Computed values

| Crystal | Symmetry | Case | Method | Result | experiment |
|---|---|---|---|---|---|
| SnCu | R-3m | - | DFT-PBE | ρ 7.871 g cm⁻³; mean nearest-neighbour distance 2.779 angstrom; lattice parameter a 3.324 angstrom; c-axis length 12.06 angstrom; avg. NN distance at the Sn site (12 neighbors) 3.051 angstrom | - |
| CdZnO2 | R3m | at 8 GPa | DFT-PBEsol | V/N 13.1 Å^3/atom | - |
| Sn2GeSiO8 | P2/m | +1.5% equibiaxial strain in (001) | revPBE+D3(BJ) | V/N 10.7 Å^3/atom | - |
| KGdAsP | P212121 | - | PBE+U | V/N 29.0 Å^3/atom | - |
| Sc2Y2AlN5 | R3m | - | PET-OMAD-S+D3(BJ) (machine-learned potential) | GH 135.9 GPa; Hill-averaged Young's modulus 331.1 GPa; C11 372.8 GPa; C12 117.4 GPa; C13 94.16 GPa; C33 408.3 GPa | - |
| ZrSn4S10 | P-3m1 | +1.6% biaxial strain in the (0001) plane, other dimensions held | PBE+D3(BJ) | mean nearest-neighbour distance 2.593 angstrom; shortest center-to-vertex distance in the Zr coordination polyhedron 2.576 angstrom; maximum first-shell Zr–neighbour separation r_max 2.576 angstrom | - |
| SnGeSi2O8 | Imm2 | under 5 GPa pressure | DFT-PBEsol | lattice parameter a 6.129 angstrom; unit-cell edge length b 6.264 angstrom; c-axis length 5.742 angstrom; ρ 5.656 g cm⁻³; mean nearest-neighbour distance 1.803 angstrom; shortest center-to-vertex distance in the O coordination polyhedron 1.755 angstrom | - |
| wurtzite aluminum nitride | P63mc | under 3 GPa pressure | PET-OMAD-S (machine-learned potential) | V/N 10.3 Å^3/atom | AlN (P63mc) at ambient pressure: volume = 10.43 Å³/atom (diffraction) |
| Fe7Co4Ni3 | P4/mmm | under 4 GPa pressure | MEAM (force field) | V/N 11.4 Å^3/atom | - |
| 1T-titanium diselenide | - | -3.6% biaxial strain parallel to (0001), zero out-of-plane strain | DFT (LDA) | electronic DOS in a window of about ±0.2 eV centered on the Fermi energy 0.332 states/eV per atom; Fermi velocity averaged over the Fermi surface 5.204 10⁵ m/s; strain-induced change in total energy 27.81 meV per atom; average in-plane stress (tensile positive) -6.676 GPa | - |
| InGaPAs | R3m | +0.75% equibiaxial strain in (0001) | DFT (LDA) | lattice parameter a 4.065 angstrom; c-axis length 19.88 angstrom; ρ 5.085 g cm⁻³; mean nearest-neighbour distance 2.453 angstrom; shortest center-to-vertex distance in the P coordination polyhedron 2.444 angstrom; maximum first-shell P–neighbour separation r_max 2.526 angstrom | - |
| CaCu5 | P6/mmm | +0.5% biaxial strain in the (0001) plane | DFT (LDA) | electronic DOS in a window of about ±0.2 eV centered on the Fermi energy 0.417 states/eV per atom | - |